When TeMoO6 in P4/mmm (at 7.5 GPa) is calculated with DFT (PBEsol), the calculated band gap E_g is 0.00 eV.

We ran GLLB-SC on Ta2O5 in Cmmm and found that its calculated band gap E_g is 4.45 eV. Measurements on Ta2O5 (phase not stated) find a band gap of 4.2 eV (300 K).

We ran HSE06@PBE on LiNbO3 in C2/m (+0.8% uniaxial strain along [010]) and found that its calculated band gap E_g is 5.61 eV. In the lab, unstrained LiNbO3 (R3c) shows a band gap of 4.0 eV (approximate).

We ran r2SCAN meta-GGA on NaLiNb2O6 in R3 (-0.8% uniaxial strain along [0001]) and found that its calculated band gap E_g is 3.70 eV.

We ran DFT (PBEsol) on WS3 in P4/ncc and found that its calculated band gap E_g is 0.91 eV.

When HgS in P63mc is calculated with HSE06 hybrid DFT, the calculated band gap E_g is 0.48 eV. Experiment gives HgS (red HgS, P3121) a band gap of 2.1 eV.

We ran rSCAN on B20 RuSi (uniaxial [111] strain of +3%, laterally clamped) and found that its calculated band gap E_g is 0.24 eV. When unstrained RuSi (P213) is measured, the band gap is 0.26 eV (electrical transport).

When TaW2Mo in P2/m is calculated with WC, the calculated band gap E_g is 0.00 eV.

We ran DFT (PBE) on GeS in R3m and found that its calculated band gap E_g is 0.50 eV. Measurements on GeS (orthorhombic, Pnma) find a band gap of 1.65 eV (direct).

We ran DFT (PBE) on Pb2TeS in R-3m ((0001) plane strained biaxially by +1.5%) and found that its calculated band gap E_g is 0.64 eV.

When NaSr2LaTi4O12 in P-42m (+1.6% biaxial strain in the (001) plane, other dimensions held) is calculated with DFT (PBE), the calculated band gap E_g is 1.80 eV.

When CuAu-ordered InGaP2 in P-4m2 is calculated with GW (G₀W₀@PBE), the calculated band gap E_g is 1.40 eV. In the lab, Ga0.5In0.5P (alloy, F-43m) shows a band gap of 1.85 eV (direct).

When MoSe2 in R3m (at the lattice parameters of MoS2) is calculated with GW (G₀W₀@PBEsol), the calculated band gap E_g is 0.89 eV. When MoSe2 (3-layer polytype, R3m) is measured, the optical gap is 1.4 eV (nanostructure, 2 layers, 4 K, photoluminescence).

When TiWAl4 in Amm2 (+1% [001] uniaxial strain) is calculated with RPBE, the calculated band gap E_g is 0.00 eV.

When BiNbZr2H6 in Amm2 (at p = 1.5 GPa) is calculated with DFT (PBE), the calculated band gap E_g is 0.00 eV.

When Li3AgC2O6 in C2/m (at 12 GPa) is calculated with r2SCAN0, the calculated band gap E_g is 5.25 eV.

We ran MS2 on HfZrTiSe6 in R3 (remark: doubtful: so small a gap may close between the k-points) and found that its calculated band gap E_g is 0.03 eV.

We ran DFT (PBEsol) on MgS in P63mc and found that its calculated band gap E_g is 3.32 eV.

When Ge3Si in P3m1 ((0001) plane strained biaxially by +0.75%) is calculated with rSCAN, the calculated band gap E_g is 0.36 eV.

We ran HSE06 hybrid DFT on Ba2ZrSnO6 in Fm-3m and found that its calculated band gap E_g is 5.40 eV. Measurements on BaZr0.5Sn0.5O3 (alloy, Pm-3m) find a band gap of 4.2 eV (UV-vis diffuse reflectance at room temperature).

When Al3B5As8 in Cm ((010) plane strained biaxially by -2%) is calculated with r2SCAN meta-GGA, the calculated band gap E_g is 0.00 eV.

When Hf2Si3C4Ge in R3m (+3% biaxial strain in the (0001) plane) is calculated with rev-vdW-DF2, the calculated band gap E_g is 0.00 eV.

When AuScZr2O6 in Pmm2 is calculated with DFT (PBEsol), the calculated band gap E_g is 1.45 eV.

We ran HSEsol on Sn2ZrTiO6 in Amm2 and found that its calculated band gap E_g is 2.69 eV.

We ran DFT (PBE) on InGaSbAs in I212121 and found that its calculated band gap E_g is 0.00 eV.

We ran r2SCAN+rVV10 on PbZn4SeTe4 in R3m and found that its calculated band gap E_g is 0.55 eV.

When Sc3TaO7 in C2221 (+1.6% biaxial strain in the (010) plane) is calculated with DFT (PBE), the calculated band gap E_g is 3.43 eV.

When Y3TlP4 in Pm-3m is calculated with MS2, the calculated band gap E_g is 0.00 eV.

When Fe2Co2BC in Pm is calculated with DFT (PBEsol), the calculated band gap E_g is 0.00 eV.

We ran HSE06 hybrid DFT on zinc-blende SiGe ((110) plane strained biaxially by +1.2%) and found that its calculated band gap E_g is 1.10 eV. In experiments on Si0.5Ge0.5 (alloy, amorphous), the optical gap is 1.45 eV (film, hydrogenated a-Si,Ge:H, about 50 at.% Ge, glow discharge, Tauc plot).

We ran HSEsol on cubic Ag3PO4 and found that its calculated band gap E_g is 1.68 eV.

We ran HSE06@PBE on SrIn2P2 in P63/mmc and found that its calculated band gap E_g is 1.01 eV.